Simulation summary

Pt8In in I4/mmm, (100) surface, 8.4 Å film
functional: HSE12s
calculated band gap: 0.00 eV

(001)-oriented BaPdIn surface in C2/m, t_film = 22.8 Å
functional: HSE06
calculated band gap: 0.00 eV

(110)-oriented Pb₃SnSe₃Te surface in P4mm, t_film = 9.4 Å
functional: HISS
calculated band gap: 0.65 eV

ZnIn₂S₄ (zinc thioindate) in P6₃mc, ultrathin sheet, 1 ML
functional: HSEsol
calculated band gap: 0.31 eV
experiment: ZnIn2S4 (P63mc): band gap = 2.98 eV (nanostructure, 4 layers, micro-absorption edge)

Lu₂O₂Se (lutetium oxyselenide) in P6₃/mmc
functional: HSE06
calculated band gap: 2.95 eV

Sc₄Te₃Se₃ in C2
functional: SCAN
calculated band gap: 0.89 eV

Ba₅Zn₄Cd₂ in Amm2
functional: HSEsol+SOC
calculated band gap: 0.00 eV

K₂SnF₆ (dipotassium hexafluorostannate) in P3̄m1
functional: GW (G0W0 from PBE)
calculated band gap: 9.40 eV

(112̄0)-oriented LaPt₄CuGa₂ surface in R3̄m, t_film = 8.5 Å
functional: r2SCAN+SOC
calculated band gap: 0.00 eV

Ag₂Cu₇ in C2/m
functional: PBEsol
calculated band gap: 0.00 eV

(101̄1)-oriented Ca₄Ag₂Ga surface in R3̄m, t_film = 13.1 Å
functional: HSE06
calculated band gap: 0.00 eV

(101̄0)-oriented AlGeO₃ surface in P3̄1m, t_film = 4.2 Å
functional: HSE06
calculated band gap: 4.34 eV